Formula & Space group & System & Functional & Remark & Result & experiment \\
\hline
CoIn2GeO6 & #146 & T = 600 K & r2SCAN+U & - & lattice thermal conductivity 4.5 W/(m K); isotopically pure lattice thermal conductivity 4.5 W/(m K); lattice thermal conductivity in 100 nm grains 3.2 W/(m K); lattice thermal diffusivity 1.3 mm²/s; isochoric heat capacity 3.46 MJ/(m³ K); heat capacity weighted anharmonic linewidth percent of frequency 4.0 & - \\
Mg2Si5N8 & #9 & p-type carriers & r2SCAN with spin–orbit coupling & - & Seebeck coefficient at 600 K (doping 1e+18 per cm³) 753 μV/K; Seebeck coefficient at 600 K (doping 1e+19 per cm³) 555 μV/K; Seebeck coefficient at 600 K (doping 1e+20 per cm³) 356 μV/K; Seebeck coefficient at 600 K (doping 1e+21 per cm³) 160 μV/K & - \\
BiScO4 (bismuth scandium oxide) & #13 & - & r2SCAN meta-GGA & - & rms displacement at 298 K (O, a) 0.083 Å; rms displacement at 298 K (O, b) 0.082 Å; rms displacement at 298 K (O, c) 0.078 Å & - \\
CdIn4P4Se & #160 & T = 600 K & r2SCAN+rVV10 & - & lattice thermal conductivity 5.1 W/(m K); isotopically pure lattice thermal conductivity 5.2 W/(m K); lattice thermal conductivity in 100 nm grains 3.1 W/(m K); lattice thermal diffusivity 3.3 mm²/s; isochoric heat capacity 1.56 MJ/(m³ K); heat capacity weighted anharmonic linewidth percent of frequency 2.1 & - \\
GeS2 (germanium disulfide) & #122 & p-type carriers & PBEsol on HSE06 bands with spin–orbit coupling & The power factor isn't converged with the carriers' mesh of wavevectors & drift mobility at 300 K (a) 26 cm²/(V s); drift mobility at 300 K (c) 42 cm²/(V s) & - \\
RbYS2 (rubidium yttrium sulfide) & #166 & - & r2SCAN+rVV10 & without LO-TO splitting & top optical phonon 277 cm-1 & - \\
Sc2S3 (scandium(III) sulfide) & #148 & T = 300 K & r2SCAN meta-GGA & - & frequency below which heat is carried in 100 nm grains (50%) 83 cm-1; frequency below which heat is carried in 100 nm grains (90%) 218 cm-1 & - \\
Gd(SeO3)Cl & #62 & - & r2SCAN meta-GGA & without LO-TO splitting & top optical phonon 867 cm-1 & - \\
C4H12F2Ga2N2O8P2 & #2 & p-type carriers & r2SCAN with spin–orbit coupling & The holes are so heavy that they may hop rather than move in bands, which the calculation assumes & Seebeck coefficient at 600 K (doping 1e+18 per cm³) 807 μV/K; Seebeck coefficient at 600 K (doping 1e+19 per cm³) 608 μV/K; Seebeck coefficient at 600 K (doping 1e+20 per cm³) 410 μV/K; Seebeck coefficient at 600 K (doping 1e+21 per cm³) 210 μV/K & - \\
ThAg2P2 & P-3m1 & at 300 K & r2SCAN meta-GGA & - & lattice thermal conductivity (a) 3.1 W/(m K); lattice thermal conductivity (b) 3.1 W/(m K); lattice thermal conductivity (c) 2.4 W/(m K) & - \\
YPdSi (yttrium palladium silicide) & #59 & Si 2p, reference: silicon, in space group 227 & r2SCAN meta-GGA & - & binding energy from the Fermi level 98.52 eV; binding energy shift -0.27 eV; initial state part of the shift 0.18 eV; screening part of the shift -0.45 eV & - \\
ThIrSi3 (thorium iridium silicide) & #107 & - & r2SCAN meta-GGA & - & resistivity rise at 300 K 0.38 % per K; resistivity at 77 K 5.9 μΩ cm; resistivity of 8nm wire along best of three axes at 300 K 48 μΩ cm; current weighted mean free path at 300 K 5.6 nm; Drude lifetime at 300 K 8.4 fs; electronic thermal conductivity by Wiedemann Franz at 300 K 18 W/(m K) & - \\
Yb2Ru2O7 & Fd-3m & at 600 K & r2SCAN meta-GGA & - & frequency below which heat is carried (50%) 49 cm-1; frequency below which heat is carried (90%) 216 cm-1 & - \\
BaLa2Ge2S8 & Cc & - & r2SCAN and r2SCAN+rVV10 & - & static permittivity 11.7 & - \\
Ca3La4O9 (calcium lanthanum oxide) & #146 & p-type carriers & r2SCAN with spin–orbit coupling & - & highest power factor over relaxation time (300 K) 9.4 ×10¹⁰ W/(m K² s); highest power factor over relaxation time (600 K) 11 ×10¹⁰ W/(m K² s); highest power factor over relaxation time (900 K) 11 ×10¹⁰ W/(m K² s) & - \\
MnGa2Se4 & I-42m & at 600 K & r2SCAN meta-GGA & - & median free path (heat carriers) 41 nm; median speed (heat carriers) 2.0 km/s; median lifetime (heat carriers) 18 ps & - \\
Hf2FePtSb2 & I-42d & - & r2SCAN meta-GGA & without LO-TO splitting & top optical phonon 262 cm-1 & - \\
ScGaMoO6 (scandium gallium molybdenum oxide) & #102 & - & r2SCAN meta-GGA & - & largest Pockels coefficient 8.98 pm/V; largest n3r 130 pm/V; largest n3r over the permittivity along the field 4.39 pm/V & - \\
LaFeTeO6 & #163 & - & r2SCAN+U & - & energy above hull 0.0 meV/atom; density 5.67 g/cm³; formation energy with spin-orbit coupling -2.189 eV/atom & - \\
defect chalcopyrite zinc gallium telluride & - & - & r2SCAN+rVV10 and r2SCAN & - & mean longitudinal polar phonon 24 meV & - \\
rock salt manganese sulfide & - & - & r2SCAN meta-GGA & without LO-TO splitting & top optical phonon 206 cm-1 & highest zone-centre phonon = 185 cm⁻¹ (rock salt, infrared reflectance) \\
MgRu2O6 (magnesium ruthenium oxide) & #136 & T = 300 K & r2SCAN meta-GGA & - & lattice thermal conductivity 21 W/(m K); isotopically pure lattice thermal conductivity 21 W/(m K); lattice thermal conductivity in 100 nm grains 11 W/(m K); lattice thermal diffusivity 7.2 mm²/s; isochoric heat capacity 2.85 MJ/(m³ K); heat capacity weighted anharmonic linewidth percent of frequency 1.1 & - \\
CuPdO2 & Pmna & - & r2SCAN meta-GGA & - & isochoric specific heat at 298 K 0.381 J/(g K) & - \\
bulk Janus 2H-molybdenum sulfide selenide & - & - & r2SCAN with spin–orbit coupling & The undoped crystal's own electrons and holes change the coefficient by 10 μV/K or more up to 10¹⁸ per cm³ at 900 K, and the second set's often at heavier doping and lower temperature too. Those values hang on the gap, and on giving electrons and holes the same relaxation time. r2SCAN usually makes a gap too narrow. HSE06 gives these bands a gap of 1.35 eV & undoped carriers of each sign (600 K) 1.4e+16 per cm³; undoped carriers of each sign (900 K) 5.8e+17 per cm³ & - \\